DFT results

Q: What does DD-r2SCANH with spin-orbit coupling give for ordered Hg0.25Cd0.75S [P-43m]?
A: The theoretical band gap Eg is 1.97 eV.

Q: What does DD-r2SCANH with spin-orbit coupling give for HgRb4Se3 [Cc]?
A: The theoretical band gap Eg is 3.32 eV.

Task: estimate the HSE result for Ba7Mo4O19 [C2/m].
Answer: theoretical band gap Eg 3.51 eV

Task: estimate the HSE result for NaCuZrS3 [Cmcm].
Answer: theoretical band gap Eg 1.47 eV
In experiments on it, the band gap is 1.4 eV (powder, diffuse reflectance).

Task: estimate the r2SCANh result for Al24Ga7InN32 [Cm].
Answer: theoretical band gap Eg 4.71 eV

Task: estimate the HSE result for MgZnS2 [P-4m2].
Answer: theoretical band gap Eg 3.82 eV

Q: What does HSE give for NaBaNdWO6 [F-43m] (remark: 4f levels left out)?
A: The theoretical band gap Eg is 3.86 eV.

Q: What does HSE give for AlAsO3 [R-3]?
A: The theoretical band gap Eg is 5.13 eV.

Q: What does HSE give for CsHoK2O8P2 [P-3m1] (remark: 4f levels left out)?
A: The theoretical band gap Eg is 6.94 eV.

Q: What does HSE give for CaO6Ru2 [P-31m]?
A: The theoretical band gap Eg is 2.36 eV.

Task: estimate the G0W0 with spin-orbit coupling result for Nb2Pd3Se8 [Pbam].
Answer: theoretical band gap Eg 0.90 eV

Q: What does r²SCAN give for Ag8Cu8Ge7Hg8MnS32 [I-4]?
A: The theoretical band gap Eg is 0.00 eV.

Q: What does HSE give for As16Be8PdSi4Sn3 [I-4]?
A: The theoretical band gap Eg is 0.00 eV.

Task: estimate the an optimally tuned hybrid with spin-orbit coupling result for wollastonite-type calcium metagermanate.
Answer: theoretical band gap Eg 6.97 eV

Task: estimate the HSE result for Ca3MoO6 [P21/c].
Answer: theoretical band gap Eg 3.81 eV

Q: What does r2SCAN+rVV10 give for ordered K0.5Na1.5Al2S3 [C2/m]?
A: The theoretical band gap Eg is 2.49 eV.

Task: estimate the HSE result for AsCu3S2Se2 [C2].
Answer: theoretical band gap Eg 0.25 eV

Task: estimate the HSE result for Ag2CdS2Se2Sn [C2].
Answer: theoretical band gap Eg 1.02 eV

Task: estimate the r2SCANh result for Mg7CdZn24O32 [P1].
Answer: theoretical band gap Eg 2.60 eV

Task: estimate the r²SCAN result for AlAu7Ba4F32 [P1].
Answer: theoretical band gap Eg 2.78 eV

Task: estimate the HSE result for Ag2HgS3SeSn [P1].
Answer: theoretical band gap Eg 1.01 eV

Q: What does HSE give for MgAgAs-type GePtTi?
A: The theoretical band gap Eg is 1.63 eV.

Task: estimate the r2SCAN+U+rVV10 result for MgNbOF5·4H2O [P21].
Answer: theoretical band gap Eg 4.58 eV

Task: estimate the HSE result for samarium(III) iodate [P21/c] (remark: 4f levels left out).
Answer: theoretical band gap Eg 4.99 eV

Q: What does HSE give for ammonium tetrafluorogallate [I4/mcm]?
A: The theoretical band gap Eg is 7.80 eV.

Q: What does HSE give for GaLu8O32Y7 [Cm]?
A: The theoretical band gap Eg is 5.33 eV.

Q: What does r2SCAN+rVV10 give for Ca2Cs3F7 [I4/mmm]?
A: The theoretical band gap Eg is 7.19 eV.

Task: estimate the HSE result for beryllium diphosphide [C2/c].
Answer: theoretical band gap Eg 1.55 eV

Task: estimate the HSE result for Zn3Ni36VO40 [P-1].
Answer: theoretical band gap Eg 1.88 eV

Task: estimate the HSE06 with spin-orbit coupling result for PtSnTe [Pca21].
Answer: theoretical band gap Eg 0.17 eV

Task: estimate the HSE result for HfI2Se2 [C2/m].
Answer: theoretical band gap Eg 2.28 eV

Task: estimate the r2SCAN+rVV10 result for GaSc [Cmcm].
Answer: theoretical band gap Eg 0.00 eV